[r2SCAN+rVV10] AgHgCdInS4 (I-4): volume = 24.8 Å³/atom
[r2SCANh] TiWO5 (P-1): volume = 11.1 Å³/atom
[HSE06] ZnGaAlSiN4 (I-4): volume = 10.6 Å³/atom
[HSE06] Li2AuAlAs2 (I-42d): volume = 17.9 Å³/atom
[r2SCAN] Be2VN3 (Cc): volume = 8.6 Å³/atom
[r2SCAN] Ag3Au3In (Imm2): volume = 18.1 Å³/atom
[r2SCAN] TlBa2Sr2V3O12 (I41/acd): volume = 16.5 Å³/atom
[r2SCAN] RuBO3 (R-3c): volume = 9.2 Å³/atom
[r2SCAN+U] WO3 (R3): volume = 17.0 Å³/atom; vs observed: WO3 (P21/c): volume = 13.24 Å³/atom (diffraction)
[r2SCAN] TbNiAl4Ge2 (R-3m): volume = 18.5 Å³/atom
[r2SCAN] Pd4Cu2S (P4/mmm): volume = 14.3 Å³/atom
[r2SCAN+rVV10] (SF3)(BF4) (trifluorosulfonium tetrafluoroborate) (P213): volume = 13.3 Å³/atom; vs observed: (SF3)(BF4) (Pnma): volume = 13.77 Å³/atom (diffraction)
[r2SCAN] SrCuP3 (P212121): volume = 19.7 Å³/atom
[rev-vdW-DF2] Bi2PTe3Br3 (P31m): volume = 32.8 Å³/atom
[r2SCAN] Hf2BAs (P63/mmc): volume = 16.8 Å³/atom
[r2SCANh] Li2Ta2OSeF8 (P4/n): volume = 15.8 Å³/atom
[r2SCAN+rVV10] AgGaTe2 (I-42d): volume = 30.1 Å³/atom; vs observed: volume = 29.51 Å³/atom (diffraction)
[r2SCAN+rVV10] IrCdBi (F-43m): volume = 22.4 Å³/atom
[r2SCAN] Sc3TeS (P21/m): volume = 21.2 Å³/atom
[r2SCAN+rVV10] Ba4Pt (Cmmm): volume = 52.4 Å³/atom
[r2SCAN] Sc3RuN (Pm-3m): volume = 16.3 Å³/atom
[r2SCAN] Zr6ReOs2 (I4/mcm): volume = 20.6 Å³/atom
[r2SCAN] LiRhTiO4 (Imma): volume = 10.6 Å³/atom
[r2SCAN] PtAlO2 (R-3m): volume = 10.4 Å³/atom